Simulation summary

Cs2PdF3Cl (space group Amm2, No. 38) was studied in AM05, where its lowest optical phonon at the zone centre (negative if imaginary) equals 50.46 cm⁻¹.

Within B1WC, Cd3InAlS6 (space group R3m, No. 160) (on the lattice of Zn3InAlS6) is found to have a theoretical smallest direct gap of 0.943 eV.

Within HSEsol, CrAu5 (space group Cmmm, No. 65) (-0.75% biaxial strain in the (001) plane) is found to have a volume of 16.6 Å³ per atom.

Within WC, Zr4TiCu (space group P4/mmm, No. 123) is found to have a density of states within about 0.2 eV of the Fermi level of 1.291 states/eV per atom.

Ti3Ru2PtFe3Al3 (space group Imm2) was studied in DFT-PBEsol, where its formation energy equals -0.70 eV per atom.

Li2TaNbO6 (space group R3) was studied in HSE06@PBE, where its theoretical band gap equals 5.46 eV.

Within DFT-PBEsol, SrPt2Zn3 (space group P6/mmm, No. 191) (remark: without LO-TO splitting) is found to have a highest zone-center phonon of 226 cm⁻¹.

Mg6NPSb2 (space group Fm-3m, No. 225) was studied in DFT-PBEsol, where its elastic constant C44 equals 37.47 GPa, its Poisson's ratio (Hill average) equals 0.237, its longitudinal speed of sound in a polycrystal equals 5.747 km/s, its transverse speed of sound in a polycrystal equals 3.374 km/s and its elastic Debye temperature equals 415.8 K.

Within BEEF-vdW, Cu4ZrTe4 (space group I-42m, No. 121) is found to have a volume of 26.1 Å³ per atom.

Within DFT-PBEsol, LiCa2PO (space group P4/mmm, No. 123) (remark: without LO-TO splitting) is found to have a highest zone-center phonon of 480 cm⁻¹.

Within DFT-PBEsol, RbLaSe2 (space group R-3m, No. 166) is found to have a shear modulus (Hill average) of 19.86 GPa, a Young's modulus (Hill average) of 50.02 GPa, an elastic constant C11 of 67.06 GPa, an elastic constant C12 of 20.51 GPa and an elastic constant C13 of 21.46 GPa.

Sc2GaN3 (space group C2/m, No. 12) was studied in DFT-PBEsol (remark: without LO-TO splitting), where its highest zone-center phonon equals 681 cm⁻¹.

NbAgCu4 (space group F-43m, No. 216) was studied in hybrid DFT (HSE06), where its density of states within about 0.2 eV of the Fermi level equals 0.338 states/eV per atom, its shear modulus (Hill average) equals 68.60 GPa, its Young's modulus (Hill average) equals 178.5 GPa, its elastic constant C11 equals 226.2 GPa, its elastic constant C12 equals 111.0 GPa and its elastic constant C44 equals 77.12 GPa.

K2TiH6 (space group P-62m) was studied in DFT (r2SCAN), where its hole mass (harmonic mean over directions) equals 2.839 m_e.

Al2Te2BrI (space group P1, No. 1) was studied in PET-MAD-S 1.6+D3(BJ) (machine-learned potential), where its volume equals 35.4 Å³ per atom.

Within HISS, HfGe2 (hafnium digermanide) (space group Cmcm, No. 63) (+0.75% biaxial strain in the (001) plane) is found to have a density of states within about 0.2 eV of the Fermi level of 0.240 states/eV per atom, an energy relative to the unstrained cell of 1.367 meV/atom and a mean in-plane stress, positive in tension of 1.759 GPa.

Pb2CaSbBr2Cl (space group P4/mmm, No. 123) was studied in DFT-PBEsol, where its formation energy equals -1.00 eV per atom.

Within DFT (r2SCAN), RbGaGeBr6 (space group P312, No. 149) (remark: doubtful: two programs disagree under PBEsol) is found to have a hole mass (harmonic mean over directions) of 4.176 m_e.

Experimentally, AgGa0.5In0.5Te2 (alloy, I-42d) has a band gap of 1.16 eV (film, 295 K, optical absorption edge). Within r2SCANh, Ag2InGaTe4 (space group I-4, No. 82) (at 2 GPa) is found to have a theoretical band gap of 1.33 eV.

Pd2Si (dipalladium silicide) (space group Fm-3m, No. 225) was studied in DFT (LDA), where its density of states within about 0.2 eV of the Fermi level equals 0.580 states/eV per atom and its mean Fermi velocity equals 5.593 10⁵ m/s.

Within DFT (LDA), Sc3NiZn2 (space group P4/mmm, No. 123) is found to have a density of states within about 0.2 eV of the Fermi level of 0.801 states/eV per atom.

Experimentally, unstrained FeSi (cubic, P213) has a highest zone-centre phonon of 466 cm⁻¹ (single crystal, 20 K, infrared reflectivity with Kramers-Kronig analysis). Within DFT (r2SCAN), B2 iron monosilicide (-1% biaxial strain in the (110) plane) (remark: without LO-TO splitting) is found to have a highest zone-center phonon of 370 cm⁻¹.

Within DFT (r2SCAN), BaNiPF (space group P4/nmm) (+0.8% biaxial strain in the (001) plane) is found to have a density of states within about 0.2 eV of the Fermi level of 0.372 states/eV per atom, an energy relative to the unstrained cell of 0.565 meV/atom and a mean in-plane stress, positive in tension of 0.695 GPa.

Within PET-MAD-S 1.6 (machine-learned potential), Cd3HgS2Se2 (space group R3m, No. 160) is found to have a shear modulus (Hill average) of 14.12 GPa, a Young's modulus (Hill average) of 38.81 GPa, an elastic constant C11 of 76.37 GPa, an elastic constant C12 of 42.02 GPa, an elastic constant C13 of 37.39 GPa and an elastic constant C33 of 79.19 GPa.

AlB5P5As (space group Pm) (+1% uniaxial strain along [010]) was studied in DFT-PBEsol, where its theoretical band gap equals 0.00 eV.

Within DFT (LDA), GdTmIn (space group P6_3/mmc, No. 194) is found to have a magnetic moment of 2.70 μB per atom.

Within DFT (LDA), YScAs2 (space group R-3m, No. 166) is found to have a density of states within about 0.2 eV of the Fermi level of 0.137 states/eV per atom.

Within PET-OMAD-S (machine-learned potential), Ag4TiGeS6 (space group P1) is found to have a bulk modulus of 53 GPa.

AgFeS2 (silver iron disulfide) (space group I-4, No. 82) was studied in DFT (r2SCAN) (remark: without LO-TO splitting), where its highest zone-center phonon equals 368 cm⁻¹.

Within PET-MAD-S 1.6 (machine-learned potential), FrCsBaSrF6 (space group F-43m, No. 216) is found to have a formation energy of -3.64 eV per atom.

Within BLYP, GaAsO4 (gallium(III) arsenate) (space group I-4, No. 82) is found to have an electron effective mass of 0.65 electron masses.

IrRhCdPb (space group F-43m, No. 216) was studied in DFT-PBEsol, where its lowest optical phonon at the zone centre (negative if imaginary) equals 107.6 cm⁻¹.